Simulation summary

Formula & Symmetry & System & Method & Remark & Result & measured \\
\hline
HgZn3S3Te & P3m1 & - & DFT-PBEsol & - & energy of formation -0.50 eV per atom & - \\
AgNi2VS4 & P-42m & -1.2% uniaxial strain parallel to [110] & MACE-MPA-0 (machine-learned potential) & - & lowest optical phonon at the zone centre (negative if imaginary) 45.36 cm⁻¹ & - \\
CdZnS2 & P6_3mc & - & GW (G₀W₀@HSE06) & - & calculated band gap 2.90 eV & - \\
tantalum(IV) fluoride (TaF4) & I4/mmm & under biaxial strain of -3% in the (001) plane & DFT (LDA) & - & lowest optical phonon at the zone centre (negative if imaginary) 132.2 cm⁻¹ & - \\
NKN (KNaNb2O6) & Pm & under biaxial strain of -0.75% in the (001) plane & DFT-r2SCAN & - & volume 12.7 Å³ per atom & - \\
YZrPtPd & F-43m & - & MACE-MPA-0 (machine-learned potential) & without LO-TO splitting & top optical phonon 156 cm⁻¹ & - \\
SrAgZn2Ga & Imm2 & - & DFT-PBEsol & - & lowest optical phonon at the zone centre (negative if imaginary) 40.51 cm⁻¹ & - \\
InPO4 & I-4 & - & MACE-MPA-0 (machine-learned potential) & - & energy of formation -2.15 eV per atom & - \\
KNaPH & P3m1 & - & DFT (LDA) & - & energy of formation -0.39 eV per atom & - \\
CdMg3S2Te2 & Pm & - & GLLB-SC & - & mean electron mass 0.24 electron masses & - \\
KNa2AuS2 & Pnnm & - & DFT-HSE06 & - & energy of formation -0.98 eV per atom & - \\
Sc2LiGa3 & P3m1 & - & DFT-r2SCAN & - & calculated band gap 0.00 eV & - \\
CaWO4 & I41/a & +2% uniaxial strain along [001] & mBEEF & - & calculated band gap 4.58 eV & - \\
Zr3MoSi2 & Fmm2 & - & DFT (LDA) & doubtful: it includes the strain energy of another functional's geometry & energy of formation -0.69 eV per atom & - \\
Y4AlGaN6 & C2/m & - & DFT-PBEsol & - & bulk modulus 176 GPa & - \\
Ga4C3 & R-3m & - & mBJ & - & calculated band gap 1.01 eV & - \\
niobium(II) sulfide (NbS) & I4_1md & - & DFT-PBEsol & without LO-TO splitting & top optical phonon 381 cm⁻¹ & - \\
MnRuAl & P4/nmm & keeping the MnFeAl lattice & DFT (LDA) & - & calculated band gap 0.00 eV & - \\
CsCaCl3 & P4/mbm & - & DFT-r2SCAN & doubtful & lowest optical phonon at the zone centre (negative if imaginary) 13.62 cm⁻¹; mean electronic relative permittivity 2.628; long-wavelength refractive index (mean over directions) 1.621 & CsCaCl3 (Pm-3m): refractive index 1.603 (at 589 nm) \\
W2TaB2 & P4/mbm & - & SevenNet-0 (machine-learned potential) & - & volume 12.1 Å³ per atom & - \\
Sr4SbBiO & I4mm & - & DFT-HSE06 & - & elastic Debye temperature 237.6 K & - \\
Li2MgCl4 & Cmmm & - & r²SCAN+D3(BJ) & - & mean electronic relative permittivity 2.790; long-wavelength refractive index (mean over directions) 1.670 & - \\
Sc3AgGa5 & P-62m & - & DFT-HSE06 & - & energy of formation -0.59 eV per atom & - \\
LaPtNiSn & R3m & - & DFT-HSE06 & - & energy of formation -0.82 eV per atom & - \\
Nb4TiN5 & Amm2 & - & DFT-r2SCAN & - & resistivity at 300 K 33.6 μΩ cm & - \\
MnCo2Al & Fm-3m & - & DFT-HSE06 & - & net moment 1.82 μB per atom & saturation moment per atom 1 μB \\
stannite Cu2HgSnTe4 & - & - & DFT-r2SCAN & - & volume 30.3 Å³ per atom & - \\
NiAs-type MgTe & P63/mmc & +0.5% biaxial strain in the (0001) plane & GW (G₀W₀@r²SCAN) & - & calculated band gap 1.87 eV & unstrained MgTe (F-43m): band gap 3.6 eV \\
LiIr & P-6m2 & - & DFT-PBEsol & - & resistivity at 300 K 9.1 μΩ cm & - \\
Hf2ZrGa3Al6 & Fmmm & - & MS-PBEl & - & energy of formation -0.47 eV per atom & - \\
Ba2SrSc & F-43m & - & MACE-MPA-0 (machine-learned potential) & - & energy of formation 0.30 eV per atom & - \\
VPd2Cu & P4/mmm & - & PET-OMAD-S (machine-learned potential) & - & energy of formation -0.21 eV per atom & - \\